TiOs2 (space group P63/mmc) was studied in DFT-PBEsol, where its volume equals 15.3 Å³/atom.
Within GFN1-xTB (tight binding), Si-XII is found to have a volume of 19.9 Å³/atom. Measurements on Si (Fd-3m) find a volume of 20.02 Å³/atom (diffraction).
Within DFT-PBE, hexagonal NiSi (space group P63/mmc) is found to have a volume of 12.9 Å³/atom. In the lab, NiSi (Pnma) shows a volume of 12.10 Å³/atom (diffraction).
Within rigid-ion Morse (force field), monoclinic ZrSnSiO6 (space group P2) is found to have a volume of 21.3 Å³/atom.
monoclinic Al5GaSb6 (space group Cm) was studied in PET-MAD-S 1.6 (machine-learned potential), where its volume equals 29.5 Å³/atom.
Within DFT-PBEsol, tetragonal BiMg14LiO16 (space group P4/mmm) (-1% biaxial strain in the (001) plane) is found to have a volume of 9.8 Å³/atom.
orthorhombic Mo3WS8 (space group Pmm2) (+1% biaxial strain in the (010) plane) was studied in GFN1-xTB (tight binding) (remark: doubtful: it relaxed to a cell whose proportions differ from the given one's by over 8%), where its volume equals 17.9 Å³/atom.
Within MACE-MPA-0 (machine-learned potential), orthorhombic Pd3Co3Fe2 (space group Fmmm) is found to have a volume of 13.2 Å³/atom.
Within PET-OMat-S (machine-learned potential), orthorhombic CoFeB (space group Ima2) (-1% biaxial strain in the (001) plane) is found to have a volume of 8.8 Å³/atom.
trigonal AlGaP2 (space group P3m1) (+1.6% uniaxial strain along [0001]) was studied in PET-MAD-S 1.6 (machine-learned potential), where its volume equals 20.6 Å³/atom.
orthorhombic AlInCdO4 (space group Imma) (-1.2% biaxial strain in the (001) plane) was studied in PET-OMat-S (machine-learned potential), where its volume equals 12.4 Å³/atom.
Within PET-OMat-S (machine-learned potential), monoclinic Ni3PtSi4 (space group Pm) (-1.5% biaxial strain in the (001) plane) is found to have a volume of 12.8 Å³/atom.
monoclinic MoSeS (space group C2/m) (-1% biaxial strain in the (100) plane) was studied in DFT (LDA), where its volume equals 18.1 Å³/atom.
Within DFT-r2SCAN, TiGeSiO6 (space group P2) (-1.2% uniaxial strain along [001]) is found to have a volume of 16.6 Å³/atom.
WMoN2 (space group P3m1) (+1.2% uniaxial strain along [11-20]) was studied in PET-OMAD-S (machine-learned potential), where its volume equals 10.0 Å³/atom.
Within DFT-PBEsol, Fe3Li3Se4 (space group Cm) (-4.5% biaxial strain in the (001) plane) is found to have a volume of 17.1 Å³/atom.
cubic NiTlCs2F6 (space group Fm-3m) was studied in PET-OMat-S (machine-learned potential), where its volume equals 18.3 Å³/atom.
trigonal CrZrHfN3 (space group P3m1) was studied in DFT-PBEsol, where its volume equals 10.5 Å³/atom.
Ga3Al2Sb5 (space group R3m) (-1.5% uniaxial strain along [11-20]) was studied in DFT-PBE, where its volume equals 29.9 Å³/atom.
Within DFT-PBEsol, monoclinic SnSi5C6 (space group C2) is found to have a volume of 11.2 Å³/atom.
orthorhombic ZnMg3F8 (space group Pmmm) was studied in DFT (LDA), where its volume equals 10.9 Å³/atom.
Within r²SCAN+SOC, cubic BiAlO3 is found to have a volume of 10.6 Å³/atom.
ferroelectric orthorhombic HfO2 was studied in PET-MAD-S 1.6+D3(BJ) (machine-learned potential), where its volume equals 11.1 Å³/atom. Experimentally, HfO2 (P21/c) has a volume of 11.53 Å³/atom (diffraction).
Within PET-OMAD-S (machine-learned potential), rhombohedral MoNbN2 (space group R-3m) (remark: doubtful: it relaxed to a cell whose proportions differ from the given one's by over 8%) is found to have a volume of 10.2 Å³/atom.
hexagonal InBe3 (space group P-6m2) was studied in DFT-r2SCAN, where its volume equals 13.4 Å³/atom.
Within DFT-r2SCAN, tetragonal ZnPtSeTe (space group P4/mmm) (-1.2% uniaxial strain along [110]) is found to have a volume of 20.2 Å³/atom.
B2 AlNi (space group Pm-3m) (-2% biaxial strain in the (110) plane) was studied in DFT-PBEsol, where its volume equals 11.4 Å³/atom. As measured, unstrained AlNi (Pm-3m) has a volume of 11.96 Å³/atom (diffraction).
Within rev-vdW-DF2, monoclinic SnHfS2Se2 (space group Pm) is found to have a volume of 24.8 Å³/atom.
cubic SnOS (space group P213) (+1% uniaxial strain along [110]) was studied in PET-OMat-S (machine-learned potential), where its volume equals 16.4 Å³/atom.
Within DFT-PBEsol, rutile NbO2 (space group P42/mnm) is found to have a volume of 11.6 Å³/atom. In experiments on NbO2 (I41/a), the volume is 11.68 Å³/atom (diffraction).
rhombohedral TaHfCN (space group R3m) was studied in PET-OMat-S (machine-learned potential), where its volume equals 11.5 Å³/atom.
Within CHGNet 0.3.0 (machine-learned potential), hexagonal BiCd3NAs2 (space group P-6m2) (at 6 GPa) (remark: doubtful: it relaxed to a cell whose proportions differ from the given one's by over 8%) is found to have a volume of 24.5 Å³/atom.